Computed values

* V4AuAlC2 [P-6m2, no. 187]: OFR2 volume 12 Å³/atom
* Ti2ZrCo3 [P4/mmm, no. 123]: HSEsol density of states within about 0.2 eV of the Fermi level 0.574 states/eV per atom
* LaCoPtSi2 [P4/nmm, no. 129], spins alternating (100) planes: DFT (PBEsol) energy relative to the ferromagnetic start 20.14 meV per Co atom
* IrAsF6 [R-3, no. 148]: HSE06 hybrid DFT volume 14 Å³/atom
* Ba2GaNbO6 [P4/mmm], -2.4% uniaxial strain along [100], other dimensions held: HSE06 hybrid DFT (remark: without LO-TO splitting) highest zone-center phonon 711 cm-1
* NaFeS2 [I-42d]: HSE06 hybrid DFT volume 23 Å³/atom [experiment: NaFeS2 (I222): volume = 22.84 Å³/atom (diffraction)]
* ordered Mg0.75Hg0.25S [P-43m, no. 215]: r2SCAN meta-GGA hole mass (harmonic mean over directions) 0.584 m_e, shear modulus (Hill average) 19.54 GPa, Young's modulus (Hill average) 52.88 GPa, elastic constant C11 74.53 GPa, elastic constant C12 52.99 GPa
* V4WC4O [R-3m, no. 166]: DFT (PBEsol) formation energy -0.7 eV/atom
* MnGa4 [Im-3m, no. 229], +1% biaxial strain in the (110) plane: HSE06 hybrid DFT (remark: not the ground state) theoretical band gap 0.0 eV [experiment: unstrained MnGa4 (Im-3m): band gap = 0 eV (a metal, no gap)]
* ordered Sn0.25Ge0.5Si0.25Se2 [P-4, no. 81], +1% biaxial strain in the (100) plane: MACE-MPA-0 (machine-learned potential) volume 30 Å³/atom
* TaTi2Se6 [C2/m], -3.6% biaxial strain in the (001) plane: BEEF-vdW theoretical band gap 0.0 eV
* Nb3Co4Ge2Si2 [Immm, no. 71]: r2SCAN meta-GGA density 8.132 g/cm³, mean distance to the nearest neighbour 2.398 Å, lattice constant a 3.721 Å, lattice constant b 6.369 Å, lattice constant c 12.34 Å, mean distance from the Nb site to its first shell of neighbours 2.714 Å
* CuPS3 [P4_2/mnm, no. 136]: r2SCAN meta-GGA volume 21 Å³/atom
* Si3C2 [I-4m2]: DFT (PBEsol) volume 12 Å³/atom
* ordered Al0.5In0.5P0.5Sb0.5 [Pm, no. 6]: PBE0 theoretical smallest direct gap 1.554 eV
* ordered Ba0.5Sr0.5ZrO3 [Amm2, no. 38]: DFT (PBEsol) theoretical band gap 3.2 eV
* ordered AgBr0.5I0.5 [P4/mmm, no. 123]: r2SCAN meta-GGA elastic constant C33 68.52 GPa, elastic constant C44 9.14 GPa, Poisson's ratio (Hill average) 0.377, longitudinal speed of sound in a polycrystal 2.954 km/s, transverse speed of sound in a polycrystal 1.312 km/s, elastic Debye temperature 147.8 K
* BaCuSb [P6_3/mmc, no. 194]: PET-MAD-S 1.6 (machine-learned potential) formation energy -0.9 eV/atom
* InAl2N2As [P3m1]: HSE06 hybrid DFT density of states within about 0.2 eV of the Fermi level 0.064 states/eV per atom
* PtCuF4 [Immm, no. 71]: HSE06 hybrid DFT theoretical band gap 0.0 eV
* CoGa2 [P4/mmm, no. 123]: DFT (PBEsol) formation energy -0.3 eV/atom
* AgYS2 [R3m]: DFT-LDA electron effective mass 0.59 m_e
* TiPt [P4/nmm, no. 129]: RPA@PBEsol (remark: doubtful: it includes the strain energy of another functional's geometry) formation energy -0.8 eV/atom
* Ni2CuSn2 [P3m1, no. 156]: PET-OMat-S (machine-learned potential) shear modulus (Hill average) 50.67 GPa, Young's modulus (Hill average) 133.1 GPa, elastic constant C11 191.8 GPa, elastic constant C12 104.4 GPa, elastic constant C13 62.66 GPa, elastic constant C33 227.5 GPa